| compound | space group | case | method | remark | result | experiment |
|---|---|---|---|---|---|---|
| HfMoN2 | P-6m2 | - | DFT (PBEsol) | doubtful | intrinsic resistivity at 300 K 136.0 μΩ-cm | - |
| Pb2CdS2Se | P-3m1 | - | DFT (PBEsol) | - | lattice parameter along the a axis 4.104 Å; c lattice constant 10.04 Å; density 7.591 g/cm3; avg. NN distance r_NN 2.864 Å | - |
| zinc-blende ZnSe | - | ε_biax = -2.4% in the (001) plane | PBE+D3 | - | strain energy 6.826 meV atom⁻¹; average of the two in-plane principal stresses (tension taken as positive) -1.994 GPa | - |
| inverse perovskite Ti3InC | - | - | PET-OMAD-S (machine-learned potential) | - | cell volume per atom 14.8 Å³ per atom | - |
| Nb2CAs MAX phase | - | - | DFT (PBE) | - | cell volume per atom 14.4 Å³ per atom | - |
| ordered Cd0.5Zn0.5S | P-4m2 | - | MS2 | - | cell volume per atom 22.3 Å³ per atom | - |
| rock-salt titanium(III) nitride | Fm-3m | uniaxial strain ε = -2.4% along [110] | GFN1-xTB (tight binding) | - | lowest optical phonon frequency at Γ (imaginary shown as negative) 267.1 1/cm | - |
| CuAu-ordered GaAlAs2 | P-4m2 | -3.6% uniaxial strain along [001], other dimensions held | PW91+SOC | - | theoretical VBM–CBM gap 1.05 eV | - |
| Ag2InGaTe4 | I-4 | - | PET-OMAD-S (machine-learned potential) | - | bulk modulus 43 GPa | - |
| LuPd2Sn | Fm-3m | - | PET-OMAD-S (machine-learned potential) | - | polycrystalline longitudinal sound velocity 3.738 km/s; speed of sound (shear waves, polycrystal) 1.640 km/s; Debye characteristic temperature from elastic data 209.8 K | Debye temperature = 246 K (cubic L21 Heusler, ceramic, calorimetric, relaxation calorimetry) |
| stishovite (SiO2) | P42/mnm | -1% uniaxial strain along [100] | PET-OMAD-S (machine-learned potential) | - | strain energy 0.713 meV atom⁻¹; stress along the uniaxial loading direction (positive for tension) -3.112 GPa | - |
| BN | F-43m | -0.5% biaxial strain in the (111) plane | DFT (PBEsol) | - | bulk modulus 399 GPa | unstrained BN (cubic, F-43m): bulk modulus = 400 GPa |
| β-Sn | I41/amd | - | r2SCAN meta-GGA | - | mean density of states in a window of roughly ±0.2 eV centred on E_F 0.429 states/eV per atom; mean Fermi speed 13.61 10⁵ m/s; Drude plasma energy ħω_p averaged over directions 9.164 eV; free-carrier plasma energy in the ab plane 9.405 eV; c-axis unscreened plasma energy 8.661 eV; orientation-averaged ρλ product 8.570 10⁻¹⁶ Ω m² | - |
| beryllium telluride | F-43m | - | HSE06@PBE | - | theoretical VBM–CBM gap 2.57 eV | band gap = 2.8 eV (indirect) |
| delafossite copper(I) gallium oxide | R-3m | - | DFT (PBEsol) | - | lowest optical phonon frequency at Γ (imaginary shown as negative) 130.6 1/cm; κ_l,avg (300 K) 28.38 W m-1 K-1; lattice thermal conductivity perpendicular to the c axis at 300 K 21.85 W m-1 K-1; lattice thermal conductivity in the c direction at 300 K 41.42 W m-1 K-1; mean κ_lat of the monoisotopic crystal at T = 300 K 28.84 W m-1 K-1 | - |
| Mo2AlN | P63/mmc | - | DFT (PBE) | - | theoretical VBM–CBM gap 0.00 eV | - |